Calculated properties

Formula  Symmetry  System  Functional  Remark  Result  expt.
tetragonal Sc$_6$CoNi$_3$Zn$_2$  I4mm, No. 107  +0.8% isotropic strain within the (001) plane  r2SCAN meta-GGA  without LO-TO splitting  highest zone-center phonon 275 cm-1  -
GeCd2Zn3O6  R3  -  PET-OMat-S (machine-learned potential)  without LO-TO splitting  highest zone-center phonon 549 cm-1  -
coesite (silicon(IV) oxide)  -  +1% isotropic strain within the (010) plane  vdW-DF3-opt1  -  volume 11.7 Å³/atom  unstrained SiO2 (C2/c): volume 12.71 Å³/atom (diffraction)
tetragonal Fr$_2$ZnH$_4$  I4/mmm, No. 139  -  HSE06 hybrid DFT  -  electron effective mass 0.32 m_e  -